First-principles data

SnV2I6 [P-31m] by r2SCAN+rVV10, at 300 K with vibrations -> V(300 K) from r2SCAN with phonon contributions 36.03 Å3/atom
Li₄O₅W [P1̄] by r2SCAN, at 300 K with vibrations -> V(300 K) from r2SCAN with phonon contributions 9.13 Å3/atom
Pb2Y2O7 [Fd-3m] by r2SCAN, at 300 K with vibrations -> V(300 K) from r2SCAN with phonon contributions 13.95 Å3/atom
CuV2O6 [P21/c] by r2SCAN, at 300 K with vibrations -> V(300 K) from r2SCAN with phonon contributions 12.36 Å3/atom
Zr13Hg6N8 [P-3m1] by r2SCAN, at 300 K with vibrations -> V(300 K) from r2SCAN with phonon contributions 16.45 Å3/atom
LiNbO3-type O₃PbZn by r2SCAN, at 300 K with vibrations -> V(300 K) from r2SCAN with phonon contributions 12.37 Å3/atom
α-MnS by r2SCAN, at 300 K with vibrations -> V(300 K) from r2SCAN with phonon contributions 17.52 Å3/atom; vs lab value: volume = 17.82 Å³/atom (diffraction)
Au₂C₂Ti₃ [R3̄m] by r2SCAN, at 300 K with vibrations -> V(300 K) from r2SCAN with phonon contributions 13.59 Å3/atom
anatase-type O₂Zr [I4₁/amd] by r2SCAN, at 300 K with vibrations -> V(300 K) from r2SCAN with phonon contributions 14.43 Å3/atom; vs lab value: O2Zr (P21/c): volume = 11.72 Å³/atom (diffraction)
AlBMgO₅Zn [Pbam] by r2SCAN, at 300 K with vibrations -> V(300 K) from r2SCAN with phonon contributions 9.16 Å3/atom
Ba4Nd2Cu5TaO14 [P4/mbm] by r2SCAN, at 300 K with vibrations -> V(300 K) from r2SCAN with phonon contributions 14.38 Å3/atom
Mo₂ScW [P4/nmm] by r2SCAN, at 300 K with vibrations -> V(300 K) from r2SCAN with phonon contributions 17.67 Å3/atom
As₄BeSi₃Ta₄ [P4̄2m] by r2SCAN, at 300 K with vibrations -> V(300 K) from r2SCAN with phonon contributions 15.90 Å3/atom